First-principles data

compound; symmetry; system; functional; mean atomic volume [Å³/atom]; expt.
InRh₄V₄Zn₃; No. 107; -; PBEsol; 14; -
AlCuPdZr; No. 216; -; r²SCAN; 16; -
PbZn3SSe3; P3m1; -; PBEsol; 25; -
CMo₂; No. 164; -; PBEsol; 12; -
PPtSc; No. 216; -; LAK; 19; -
Ba2AlTaO6; Fm-3m; at 8 GPa; r²SCAN; 12; -
HfInTiZn; No. 99; -; PET-OMat-S (machine-learned potential); 19; -
Be₂HgS₂Te; No. 156; -; PET-MAD-S 1.6 (machine-learned potential); 20; -
PtZn; No. 221; -; PET-OMAD-S (machine-learned potential); 14; PtZn (P4/mmm): volume = 14.40 Å³/atom (diffraction)
LaO₈Si₂Ta; No. 119; -; PBEsol; 12; -
CuNi₂PdSc₄; No. 166; biaxially strained by +0.5% in the (101̄0) plane; MACE-MPA-0 (machine-learned potential); 17; -
SrZnAsI; R-3m; -; rVV10; 30; -
Pt₃Ru₅; No. 38; -; PBEsol; 14; -
NbRuSi; No. 129; -; rMS-RPBEl; 15; -
Ba₂O₆SnZr; No. 148; -; MS-PBEl; 15; -
B2 CoGa; -; at p = 3 GPa; PET-OMAD-S (machine-learned potential); 11; CoGa (Pm-3m) at ambient pressure: volume = 11.92 Å³/atom (diffraction)
Mg2SSe; I-42d; -1% biaxial strain in the (001) plane; PET-OMAD-S+D3(BJ) (machine-learned potential); 23; -
Cu₄PdSb; No. 216; -; PET-OMAD-S (machine-learned potential); 14; -
BiTaTi₂; No. 123; -; PET-OMat-S (machine-learned potential); 19; -
Mo₄N₃; No. 166; -; HSE06; 11; -
Pb4SnS4Se; R-3m; +2% biaxial strain in the (0001) plane; GAM; 30; -
H₂RbSn; No. 5; -; r2SCAN+SOC; 29; -
ordered Mg₀.₅Cd₀.₅S₀.₅Se₀.₅; No. 156; biaxially strained by -0.5% in the (0001) plane; PET-OMAD-S (machine-learned potential); 25; -
AgCuHf₄; No. 123; -; vdW-DF-cx; 19; -